{"formula": "NaY₂AgSe₄", "sg": "P2/m, no. 10", "case": "at 1 gigapascals", "xc": "r²SCAN", "remark": "without LO-TO splitting", "highest optical phonon frequency at Γ [1/cm]": 222}
{"formula": "Sr₂AuAs", "sg": "Fm3̄m, no. 225", "case": "at the lattice parameters of Ca₂AuAs", "xc": "optB88-vdW", "remark": "without LO-TO splitting", "highest optical phonon frequency at Γ [1/cm]": 163}
{"formula": "alpha-strontium metasilicate", "sg": "C2/c, no. 15", "case": "under biaxial strain of +1.6% in the (100) plane, other dimensions fixed", "xc": "r²SCAN", "remark": "without LO-TO splitting", "highest optical phonon frequency at Γ [1/cm]": 1129}
{"formula": "AgInGeSe4", "sg": "I-4", "case": "+0.5% uniaxial strain along [001]", "xc": "HSE06", "remark": "without LO-TO splitting", "highest optical phonon frequency at Γ [1/cm]": 281}
{"formula": "cobalt monosilicide (CoSi)", "sg": "Pnma, no. 62", "xc": "GGA-PBEsol", "remark": "without LO-TO splitting", "highest optical phonon frequency at Γ [1/cm]": 466, "measured": "CoSi (P213): highest zone-centre phonon 420 cm⁻¹ (single crystal, infrared reflectivity)"}
{"formula": "Ta₂CN", "sg": "P3m1, no. 156", "case": "ε_biax = -3% in the (0001) plane", "xc": "HSE06", "remark": "without LO-TO splitting", "highest optical phonon frequency at Γ [1/cm]": 730}
{"formula": "MgIn2S4", "sg": "I-42m", "xc": "GGA-PBEsol", "remark": "without LO-TO splitting", "highest optical phonon frequency at Γ [1/cm]": 340}
{"formula": "Ag₁₀InSn", "sg": "C2/m, no. 12", "case": "under biaxial strain of +3% in the (001) plane, other dimensions fixed", "xc": "PET-OMat-S (machine-learned potential)", "remark": "without LO-TO splitting", "highest optical phonon frequency at Γ [1/cm]": 127}
{"formula": "Mg₃CdO₄", "sg": "P4/nmm, no. 129", "xc": "r²SCAN", "remark": "without LO-TO splitting", "highest optical phonon frequency at Γ [1/cm]": 702}
{"formula": "GaB₂P₂Sb", "sg": "P3m1, no. 156", "xc": "PET-MAD-S 1.6 (machine-learned potential)", "remark": "without LO-TO splitting", "highest optical phonon frequency at Γ [1/cm]": 737}
{"formula": "AgGa₂PTe₂", "sg": "I4̄m2, no. 119", "xc": "r²SCAN", "remark": "without LO-TO splitting", "highest optical phonon frequency at Γ [1/cm]": 331}
{"formula": "CoPdSi", "sg": "F4̄3m, no. 216", "xc": "SOGGA", "remark": "without LO-TO splitting", "highest optical phonon frequency at Γ [1/cm]": 389}
{"formula": "CsNa₂RhCl₆", "sg": "R3̄, no. 148", "case": "at 2 gigapascals", "xc": "GGA-PBEsol", "remark": "without LO-TO splitting", "highest optical phonon frequency at Γ [1/cm]": 334}
{"formula": "Zr5Zn", "sg": "P-62m", "xc": "PET-OMAD-S (machine-learned potential)", "remark": "without LO-TO splitting", "highest optical phonon frequency at Γ [1/cm]": 186}
{"formula": "Na2SnGeI6", "sg": "R3", "xc": "GGA-PBEsol", "remark": "without LO-TO splitting", "highest optical phonon frequency at Γ [1/cm]": 146}
{"formula": "InGaS₃", "sg": "Cmc2₁, no. 36", "xc": "HSE06+D3", "remark": "without LO-TO splitting", "highest optical phonon frequency at Γ [1/cm]": 396}
{"formula": "Cd2AlBiO6", "sg": "R3", "xc": "SevenNet-l3i5 (machine-learned potential)", "remark": "without LO-TO splitting", "highest optical phonon frequency at Γ [1/cm]": 616}
{"formula": "In7NAs6", "sg": "R3", "xc": "PET-OMat-S (machine-learned potential)", "remark": "without LO-TO splitting", "highest optical phonon frequency at Γ [1/cm]": 424}
{"formula": "Pb₄MgTeSe₄", "sg": "I4/m, no. 87", "case": "at the lattice parameters of Pb₄CdTeSe₄", "xc": "r²SCAN", "remark": "without LO-TO splitting", "highest optical phonon frequency at Γ [1/cm]": 161}
{"formula": "gallium phosphide (GaP)", "sg": "P6₃/mmc, no. 194", "case": "at 2 gigapascals", "xc": "PET-OMat-S (machine-learned potential)", "remark": "without LO-TO splitting", "highest optical phonon frequency at Γ [1/cm]": 277, "measured": "GaP (F-43m) at ambient pressure: highest zone-centre phonon 366 cm⁻¹ (300 K, infrared reflectivity)"}
{"formula": "Hg₂Cd₃S₅", "sg": "R3m, no. 160", "case": "at the lattice parameters of Hg₂Zn₃S₅", "xc": "PET-OMat-S (machine-learned potential)", "remark": "without LO-TO splitting", "highest optical phonon frequency at Γ [1/cm]": 349}
{"formula": "CaZr₂Ag₂", "sg": "I4/mmm, no. 139", "xc": "PET-OMAD-S (machine-learned potential)", "remark": "without LO-TO splitting", "highest optical phonon frequency at Γ [1/cm]": 209}
{"formula": "Mg₂SeTe", "sg": "P3m1, no. 156", "case": "shear strain of +4.5% between the [0001] and [11̄00] directions", "xc": "GGA-PBEsol", "remark": "without LO-TO splitting", "highest optical phonon frequency at Γ [1/cm]": 292}
{"formula": "Hf₂Se₃Te", "sg": "Cm, no. 8", "xc": "r2SCAN+D3(BJ)", "remark": "without LO-TO splitting", "highest optical phonon frequency at Γ [1/cm]": 214}